First-principles data

revTPSS predicts that Zn3MgO4 (space group No. 221) has a calculated largest energy gap near the Fermi level of 0.958 eV and a calculated occupied-unoccupied gap of 0.958 eV. When Zn3MgO4 (alloy, P63mc) is measured, the band gap is 3.83 eV (film, optical absorption). HSE06@PBE predicts that Mg4GeSiO8 (space group No. 156) has a calculated largest energy gap near the Fermi level of 5.928 eV and a calculated occupied-unoccupied gap of 5.928 eV. HSE03 predicts that a neutral O-site vacancy (site 6 of 8) in Ti3HfO8 (space group No. 6) (24-atom cell) has a calculated largest energy gap near the Fermi level of 3.039 eV and a calculated occupied-unoccupied gap of 1.009 eV. HSE06 hybrid DFT gives an As-on-S substitution (site 1 of 3) in Zr2S3Se (space group No. 156) (8.33% As) (remark: doubtful: a missing or small moment may come from starting with too little spin, or none) a calculated largest energy gap near the Fermi level of 0.609 eV, a calculated occupied-unoccupied gap of 0.000 eV, a cell spin magnetic moment of 0.000 Bohr magnetons and a largest local magnetic moment (spin contribution) of 0.000 Bohr magnetons. r2SCANh predicts that a Te-on-Se substitution (site 2 of 4) in MoW3Se8 (space group No. 25) (1 in 16) has a calculated largest energy gap near the Fermi level of 1.368 eV and a calculated occupied-unoccupied gap of 1.368 eV. DFT (PBE) gives a Br-on-Se substitution (next to 3 W) in Mo3WSe2Te6 (space group No. 156) (1 in 6) a calculated largest energy gap near the Fermi level of 0.559 eV and a calculated occupied-unoccupied gap of 0.000 eV. r2SCAN meta-GGA gives a N-on-O substitution in cubic perovskite SZO (16.7% N) a calculated largest energy gap near the Fermi level of 2.199 eV and a calculated occupied-unoccupied gap of 0.000 eV. DFT (PBEsol) gives a neutral Mg-site vacancy in ZnMgO2 (space group No. 166) (under +2.4% of biaxial strain in the (0001) plane ({111} on the underlying cubic axes), 28-atom cell) a calculated largest energy gap near the Fermi level of 2.501 eV and a calculated occupied-unoccupied gap of 0.000 eV. Measurements on ZnMgO2 (alloy, P63mc) find a band gap of 4.5 eV (film). DFT (PBEsol) predicts that Cs substituting for Sr in BaSr3F8 (space group Pm-3m) (1 in 6) has a calculated largest energy gap near the Fermi level of 6.625 eV and a calculated occupied-unoccupied gap of 0.000 eV. DFT (PBEsol) predicts that a neutral S-site vacancy (next to 3 Hg and 1 Zn) in ZnHgS2 (space group No. 160) (28-atom cell) has a calculated largest energy gap near the Fermi level of 1.477 eV and a calculated occupied-unoccupied gap of 1.477 eV. HSE06 hybrid DFT gives a neutral P-site vacancy (next to 1 Ga and 3 In) in GaInP2 (space group No. 31) (under -2.25% of biaxial strain in the (001) plane, 32-atom cell) (remark: doubtful: the moment doesn't fit the electron count, so bands are partly filled on this k-mesh) a calculated largest energy gap near the Fermi level of 0.569 eV, a calculated occupied-unoccupied gap of 0.000 eV, a cell spin magnetic moment of 0.750 Bohr magnetons and a largest local magnetic moment (spin contribution) of 0.086 Bohr magnetons. Experimentally, undoped Ga0.5In0.5P (alloy, F-43m) has a band gap of 1.9 eV (298 K, direct, random alloy (disordered Ga/In)). HSE06@PBE gives LaBi2O4Cl (space group P4/mmm) a calculated largest energy gap near the Fermi level of 2.199 eV and a calculated occupied-unoccupied gap of 2.199 eV. As measured, LaBi2O4Cl (P21/c) has a band gap of 2.79 eV (powder, optical absorption edge).